Simulation summary

crystal	space group	system	measured	functional	remark	result
GeSi7C8	P3m1	+1% [0001] uniaxial strain	-	GFN1-xTB (tight binding)	-	volume 11.5 Å³ per atom
Zr2PbBaO6	Pmm2	-	-	vdW-DF-cx	-	calculated smallest direct gap 3.560 eV
AgLaO2	P-6m2	-	-	PBE	-	density of states at the Fermi level 0.048 states/eV per atom
M'-TaYO4	-	-2% [010] uniaxial strain	-	PBE	-	hole mass (harmonic mean over directions) 1.918 m_e; energy relative to the unstrained cell 2.042 meV/atom; uniaxial stress, positive in tension -2.522 GPa
Heusler AlRu2Ti	Fm-3m	-	-	WC	-	density of states within about 0.2 eV of the Fermi level 0.881 states/eV per atom; mean Fermi velocity 3.388 10⁵ m/s
anatase-type SnO2	I41/amd	-	SnO2 (P42/mnm): band gap 3.6 eV (bulk)	GW (G0W0@PBEsol)	-	calculated band gap 3.15 eV
MoP2	C2/m	-	-	rVV10	doubtful: it includes the strain energy of another functional's geometry	formation energy -0.37 eV per atom
hcp Au	P6_3/mmc	(11-20) plane strained biaxially by +0.5%	unstrained Au (P63/mmc): volume 17.77 Å³/atom (diffraction)	PBE	-	volume 18.0 Å³ per atom